DFT results

Q: What does PBE+U+D3(BJ) give for MgZnO2 (P-4m2) (-0.75% biaxial strain in the (001) plane)?
A: The average high-frequency dielectric constant is 3.699.

Task: estimate the LDA result for zirconium nitride chloride (ZrNCl) (R-3m).
Answer: average high-frequency dielectric constant 5.741, long-wavelength index of refraction (isotropic average) 2.396 and refractive index difference ne − no -0.461
When it is measured, the electronic permittivity is 5 (in the basal plane, optical reflectivity).

Q: What does r2SCAN give for zinc-blende GaP (F-43m)?
A: The average high-frequency dielectric constant is 9.363, the long-wavelength index of refraction (isotropic average) is 3.060 and the refractive index difference ne − no is 0.000.
When GaP (F-43m) is measured, the electronic permittivity is 9.11 (cubic) and the refractive index is 3.37 (sphalerite).

Task: estimate the PBEsol result for wurtzite CdS (P63mc) (+1.5% biaxial strain in the (0001) plane, other dimensions held) (remark: doubtful).
Answer: average high-frequency dielectric constant 6.518 and long-wavelength index of refraction (isotropic average) 2.553
In experiments on unstrained CdS (P63mc), the electronic permittivity is 5.26. In experiments on unstrained CdS (wurtzite, P63mc), the refractive index is 2.529.

Q: What does LDA give for lime (calcium oxide)?
A: The average high-frequency dielectric constant is 3.879, the long-wavelength index of refraction (isotropic average) is 1.970 and the refractive index difference ne − no is 0.000.
As measured, it has an electronic permittivity of 3.4 (rock salt) and a refractive index of 1.837 (lime, cubic, at 589 nm).

Q: What does PBE give for PbMgSSe (P3m1) (remark: doubtful)?
A: The average high-frequency dielectric constant is 10.09 and the long-wavelength index of refraction (isotropic average) is 3.176.

Q: What does r2SCAN+D3(BJ) give for BeZn2SSe2 (P3m1)?
A: The average high-frequency dielectric constant is 5.832, the long-wavelength index of refraction (isotropic average) is 2.415 and the refractive index difference ne − no is 0.009.

Q: What does PBE give for ScAlN2 (P4/mmm) (+2% biaxial strain in the (001) plane, other dimensions held) (remark: doubtful)?
A: The average high-frequency dielectric constant is 9.033.

Q: What does PBEsol+D3(BJ) give for ordered In0.5Al1.5O3 (R-3)?
A: The average high-frequency dielectric constant is 3.482, the long-wavelength index of refraction (isotropic average) is 1.866 and the refractive index difference ne − no is -0.105.

Q: What does PBE+D3(BJ) give for O1-nickel dioxide (P-3m1) (+0.75% biaxial strain in the (0001) plane) (remark: doubtful)?
A: The average high-frequency dielectric constant is 13.48.

Q: What does PBE give for GaAl2PAs2 (P3m1) (remark: doubtful)?
A: The average high-frequency dielectric constant is 10.19.

Q: What does PBEsol give for tin dioxide (SnO2) (P4_2/nmc) (remark: doubtful)?
A: The average high-frequency dielectric constant is 5.628 and the long-wavelength index of refraction (isotropic average) is 2.372.
Measurements on SnO2 (cassiterite, P42/mnm) find a refractive index of 2.029 (single crystal, at 589 nm, mean of principal indices). Measurements on SnO2 (rutile, P42/mnm) find an electronic permittivity of 3.9.